Computed values

Calculations on NaBO₂ [R3̄c] with revPBE+D3 yield a calculated band gap of 4.53 eV. Calculations on tongbaite (Cr₃C₂) with PBE yield an isotropic shear modulus of 171 GPa, an isotropic Young's modulus of 436 GPa, an isotropic Poisson's ratio of 0.274, an elastic constant C11 of 486 GPa, an elastic constant C12 of 220 GPa and an elastic constant C13 of 232 GPa. In experiments on Cr3C2 (Pnma), the shear modulus is 182 GPa (polycrystal, ultrasonic interferometry), the Young's modulus is 373 GPa (orthorhombic, ceramic) and the Poisson's ratio is 0.28. Calculations on Cu2O(SO4) [C2/m] with r²SCAN0 yield a calculated band gap of 4.79 eV. With HSE06, we obtain for Ti₅Ge₃ [P6₃/mcm] a lattice constant a of 7.516 Å and a lattice constant c of 5.176 Å. In experiments on Ti5Ge3 (P63/mcm), a = 7.54, c = 5.22 Å (D8_8). With DD-RSH-CAM with spin-orbit coupling, we obtain for Rb2AgVS4 [Fddd] (on the r2SCAN+rVV10 structure) a calculated band gap of 3.43 eV. Calculations on KVO₃ [Pbcm] with r²SCAN (remark: of the electrons alone, at long wavelengths) yield a birefringence of 0.124. In experiments on it, the size of the birefringence is 0.142. With revPBE+D3, we obtain for Fe2(SeO3)3 [P63/m] (remark: D3 may have made this false) an energy of formation of -0.88 eV/atom. In the lab, Fe2(SeO3)3 (phase not stated) shows a formation enthalpy of -1706.2 kJ/mol (298 K). Calculations on Rb2TeI6 [Fm-3m] with r²SCAN+D3 yield a lattice constant a of 11.627 Å. With RPBE, we obtain for Magnéli phase Ti₄O₇ a volume of 11.0 Å³/atom. As measured, it has a volume of 10.57 Å³/atom (diffraction). With r²SCAN+D4, we obtain for α-Bi₂O₃ a longitudinal speed of sound of 3.34 km/s, a transverse speed of sound of 1.85 km/s and a Debye temperature of 237 K. As measured, Bi2O3 (P21/c) has a Debye temperature of 316 K (α). Calculations on B₆P [R3̄m] with PBE0 yield a calculated least direct gap of 4.20 eV. Calculations on A15 Nb₃Ge [Pm3̄n] with PBE+D3 yield a net moment of 0.00 μB/atom. With vdW-DF2, we obtain for CsBa₂SnS₄Cl [P2₁/c] a volume of 33.6 Å³/atom. In experiments on CsBa2SnS4Cl (P21/c), the volume is 30.44 Å³/atom (153 K, diffraction). With vdW-DF-cx, we obtain for Bi₆Cu₃S₁₀I [Pnma] an energy of formation of -0.37 eV/atom. With r²SCANh, we obtain for Li4GeS4 [Pnma] an energy of formation of -1.23 eV/atom. Calculations on LuFe₂O₄ [R3̄m] with vdW-DF-cx yield a volume of 11.9 Å³/atom. In the lab, LuFe2O4 (R-3m) shows a volume of 12.34 Å³/atom (diffraction). Calculations on vacancy-ordered double perovskite Cs₂SnI₆ with revPBE yield an energy of formation of -0.92 eV/atom. With r²SCAN0, we obtain for Magnéli phase V₄O₇ (remark: in its own antiferromagnetic order) a net moment of 0.00 μB/atom. Calculations on Cr3B4 [Immm] with r²SCAN+D4 yield an energy of formation of -0.42 eV/atom. In the lab, Cr3B4 (Immm) shows a formation enthalpy of -281.2 kJ/mol (orthorhombic, 298 K). With RPA, we obtain for rhombohedral Sb₂Te₃ (r2SCAN+rVV10 optimized structure) a cohesive energy of 2.54 eV per atom. Experimentally, it has a cohesive energy of 2.53 eV per atom (heats of formation). With PBE+D3, we obtain for CuF [F4̄3m] a volume of 14.0 Å³/atom. With BEEF-vdW, we obtain for AlB2-type CrB₂ an isotropic shear modulus of 191 GPa, an isotropic Young's modulus of 456 GPa, an isotropic Poisson's ratio of 0.192, an elastic constant C11 of 597 GPa, an elastic constant C12 of 123 GPa and an elastic constant C13 of 102 GPa. When CrB2 (P6/mmm) is measured, the shear modulus is 175 GPa (single crystal, 300 K, rectangular parallelepiped resonance), the Young's modulus is 540 GPa, the Poisson's ratio is 0.207 (300 K, Hill average of measured elastic constants), the C11 is 583.7 GPa (single crystal, 300 K, rectangular parallelepiped resonance), the C12 is 117.3 GPa (single crystal, 300 K, rectangular parallelepiped resonance) and the C13 is 119.7 GPa (single crystal, 300 K, rectangular parallelepiped resonance). Calculations on cubic BaTiO₃ with PBEsol yield a volume of 12.5 Å³/atom. Measurements on BaTiO3 (Pm-3m) find a volume of 12.89 Å³/atom (diffraction). With LAK, we obtain for SrSeO₄ [P2₁/c] an energy of formation of -1.90 eV/atom. In the lab, SrSeO4 (P21/c) shows a formation enthalpy of -1142.6 kJ/mol, or -1.9737 eV/atom (298 K).